DFT results

Calculations on neutral F in an interstitial position in O5RuW (space group Pmma) (28-atom cell, from the pure elements) with WC (remark: doubtful: it includes the strain energy of another functional's geometry) yield a formation enthalpy of -0.3 eV.

Calculations on a Ta-for-Zr substitution in AgSnZnZr (space group Pmmm) (1 in 8) with r²SCAN+SOC yield a DOS within ~0.4 eV of EF of 0.335 states/eV per atom.

With MACE-MPA-0+D3(BJ) (machine-learned potential), we obtain for a Zr-for-Li substitution in antifluorite lithium oxide (1 in 32) (remark: doubtful) an energy of substitution of 2.2 eV.

Calculations on Mn3O6W (space group R-3) with PBEsol+SOC (remark: not the ground state) yield a maximum spin magnetic moment on a single atom of 4.388 μ_B and a maximum on-site orbital magnetic moment (absolute value) of 0.035 μ_B. In the lab, Mn3O6W (Ni3TeO6-type, R3) shows an ordered moment of 4.2 μB (for Mn, 5 K, neutron powder diffraction).

With r2SCAN meta-GGA, we obtain for the (1 0 0) facet of AlCa2F8 (space group C2/m) (4.4 Å film) a surface energy γ of 0.7 J m-2.

Calculations on the (0 0 1) facet of Ag2BaGeS4 (space group I222) (11.9 Å film) with HSE12 yield a calculated Eg of 2.6 eV. Experiment gives Ag2BaGeS4 (I-42m) an optical gap of 2.02 eV (at room temperature, by diffuse reflectance, on a polycrystalline sample).

With GGA-PBEsol, we obtain for a Co-for-Cu substitution (site 4 of 4) in Al4Cu4Mo3 (space group Cm) (1 in 12) an energy of substitution of -0.2 eV.

Calculations on a (010) surface slab of Co5Ga6Ni (about 12 Å thick ({110} on the underlying cubic axes), with Rh for the outermost Co) with r2SCAN meta-GGA yield a DOS within ~0.2 eV of EF of 0.405 states/eV per atom.

With HSE06 hybrid DFT, we obtain for Ge12PSi29Sn6 (space group P1) a calculated widest band gap in the vicinity of the Fermi level of 0.661 eV and a calculated energy of the lowest unoccupied state relative to the highest occupied state of 0.000 eV.

With r2SCAN meta-GGA, we obtain for CsO8RbSe2Sr (space group R3m) a cell volume per atom of 17 Å3/atom.

Calculations on the (1 1 0) facet of CoRhSnZn (space group F-43m) (8.6 Å film) with r2SCAN meta-GGA yield a DOS within ~0.2 eV of EF of 0.445 states/eV per atom, a DOS spin polarization near EF of -8.36 % and a maximum spin magnetic moment on a single atom of 1.638 μ_B.

With OFR2, we obtain for a neutral Pt vacancy (next to 5 Al and 3 Ni) in Pt2NiAl3 (space group R3m) (24-atom cell, from the pure elements) (remark: doubtful: it includes the strain energy of another functional's geometry) a formation enthalpy of 2.9 eV.

With HSE06 hybrid DFT, we obtain for the (1 1 0) facet of wurtzite-derived Mg2N3Sb (5.1 Å film) a calculated minimum direct energy gap of 1.932 eV.

Calculations on Au3Cu (space group I4/mmm) with GGA-PBEsol yield a calculated Eg of 0.0 eV. Experimentally, Au3Cu (ordered L1_2, Pm-3m) has a band gap of 0 eV (metallic, no gap).

With vdW-DF3-opt2, we obtain for C4MoTi2V (space group R3m) a DOS within ~0.4 eV of EF of 0.437 states/eV per atom.

Calculations on a neutral Sc self-interstitial in Hf3ScTe8 (space group C2/m) (24-atom cell, from the pure elements) with MS-PBEl (remark: doubtful: it includes the strain energy of another functional's geometry) yield a formation enthalpy of -2.5 eV.

Calculations on the (10-10) facet of PbSSeSn (space group R-3m) (3.6 Å film) with rSCAN yield an E_vac − E_VBM of 4.8 eV.

Calculations on PdGa4Al (space group I4/mcm) with SCAN+rVV10 (remark: doubtful: it includes the strain energy of another functional's geometry) yield a heat of formation of -0.3 eV per atom.

With rev-vdW-DF2, we obtain for Bi2S2Te (space group Cm) a calculated Eg of 0.6 eV.

With HSEsol+SOC, we obtain for the (11-20) facet of H6IrLiRb2 (space group P-3m1) (8.9 Å film) a calculated Eg of 2.9 eV.

With r2SCAN meta-GGA, we obtain for a Pd-for-Ni substitution (site 2 of 2) in Co7CuNi2 (space group P3m1) (12.5% Pd) an a-axis length of 2.482 angstrom, a cell length c of 20.37 angstrom, a mean dopant-site bond length (CN = 12) of 2.519 angstrom and a relative change in volume per atom of 1.260 %.

Calculations on Ag5Zr3 (space group P4/mmm) with PET-MAD-S 1.6 (machine-learned potential) (remark: doubtful: it relaxed to a cell whose proportions differ from the given one's by over 8%) yield a heat of formation of 0.0 eV per atom.

Calculations on MgSc2Co (space group P4/mmm) with r²SCAN+rVV10 (remark: doubtful: the average over energy may be far from the value at the Fermi level itself, and can even change the other way) yield a DOS within ~0.4 eV of EF of 0.449 states/eV per atom and a DOS spin polarization near EF of 35.13 %.

Calculations on a neutral C-on-N antisite (site 5 of 5) in CMo3N5Nb3 (space group P3m1) (48-atom cell) with r2SCAN meta-GGA yield a DOS within ~0.4 eV of EF of 0.427 states/eV per atom.